Task: estimate the PBE0 result for SrLu2O4 [Cmcm].
Answer: total magnetic moment per atom 0.00 μB per atom

Q: What does r2SCAN+rVV10 give for the (0001) Hf3SiC2 surface [#194]?
A: The surface formation energy is 2.70 J m⁻².

Task: estimate the r2SCAN result for Li2CuO2 [Immm].
Answer: maximum local magnetic moment 0.64 μB, magnetisation μ0M 0.00 T and energetic preference for ferromagnetism over the lowest-lying alternative ordering -4 meV per magnetic atom
When Li2CuO2 (Immm) is measured, the ordered moment is 0.963 μB (orthorhombic Immm, single crystal, for Cu, 2 K, single-crystal neutron diffraction) and the saturation moment per atom is 0.198 μB (single crystal, in a saturating field, 1.45 K, pulsed-field magnetization to 60 T).

Task: estimate the r2SCAN result for the (210) orthorhombic PtSi surface [#62].
Answer: workfunction 5.23 eV
Measurements on PtSi (Pnma) find a work function of 4.97 eV.

Q: What does Boltzmann equation in r2SCAN, with Te's mass set to 32.1 give for Ag2CdGeTe4 [Pc] (temperature: 300, mass of: Te, mass: 32.1)?
A: The average lattice thermal conductivity at 300 K (BTE, r2SCAN) with the atomic mass of one element changed is 0.93 W m-1 K-1, the r2SCAN Boltzmann-transport lattice thermal conductivity κl along the best-conducting direction at 300 K after mass substitution on one element is 0.98 W m-1 K-1, the lowest directional κL at 300 K (r2SCAN, phonon BTE, mass of one element altered) is 0.86 W m-1 K-1, the ratio of κph along the most conductive direction to that along the least conductive at 300 K with one element assigned a different mass (Boltzmann transport, r²SCAN meta-GGA) is 1.14, the mean phonon thermal conductivity of the isotopically pure crystal at 300 K from the Boltzmann transport equation in r2SCAN, with the mass of one element altered is 0.93 W m-1 K-1 and the mean phonon Γ/ω at 300 K (r2SCAN BTE, atomic mass of one species altered) is 2.98 %.

Q: What does G₀W₀@r2SCAN (with r2SCAN's spin-orbit coupling added) give for Cs2Te3 [#36]?
A: The calculated direct bandgap Eg,dir (G0W0 with SOC) is 1.36 eV and the calculated difference between the direct and fundamental band gaps (G0W0+SOC) is 0.00 eV.

Task: estimate the Boltzmann equation in r2SCAN+rVV10 result for RbAg2AsS4 [#23].
Answer: mean relative phonon linewidth at 300 K (dispersion-corrected r2SCAN) 20.8 %

Task: estimate the phonons alone in r2SCAN, at 300 K result for Nd4ZnSe3 [#139].
Answer: conduction-electron mean free path at 300 K calculated with r2SCAN plus any correction for spin-orbit interaction 8.7 nm and resistivity due to electron-phonon scattering at 300 K 49.42 μΩ·cm

Task: estimate the HSE06 result for Tb2PdO4 [#14] (remark: 4f levels left out).
Answer: calculated minimum direct band gap 1.99 eV

Q: What does HSE06 give for Ca3Al2Sn2SiO12 [#142]?
A: The calculated band-gap energy is 5.53 eV.

Q: What does r2SCAN+U give for LiCrP2O7 [#4]?
A: The average volume per atom is 11.4 Å³/atom.
As measured, it has a volume of 11.38 Å³/atom (296 K, diffraction).

Q: What does r2SCAN give for monazite-type PrVO4?
A: The E_f is -3.23 eV/atom.

Task: estimate the r2SCAN result for the (12-32) Zr2NiAl3 surface [#166].
Answer: surface formation energy 2.04 J m⁻²

Task: estimate the r2SCAN result for Sc2RhIn [#225].
Answer: G 31 GPa and modulus of elasticity in tension 85 GPa

Task: estimate the HSE06 result for Cu3VSe4 [#215] (temperature: 300).
Answer: phonon thermal conductivity in the direction of highest conductivity at 300 K from HSE06 Boltzmann transport calculations 5.40 W m-1 K-1, Tr(κL)/3 of the isotope-pure crystal at 300 K from the phonon Boltzmann equation with HSE06 5.48 W m-1 K-1, relative contribution of four-phonon processes to the scattering of heat-carrying modes at 300 K, from the Boltzmann transport equation with HSE06 12.4 %, Λ50 at 300 K (phonon BTE, HSE06) 101.4 nm, lattice contribution to the a-axis thermal conductivity at 300 K (HSE06 + BTE) 5.40 W m-1 K-1 and κ_lat along the b axis at 300 K from the phonon Boltzmann equation in HSE06 5.40 W m-1 K-1
In experiments on it, the thermal conductivity is 7.07 W/(m K) (polycrystal, 99% dense, 323 K, less the electrons' part, laser flash with Dulong-Petit heat capacity).

Task: estimate the r2SCAN result for YZrSn [#139].
Answer: incompressibility 77 GPa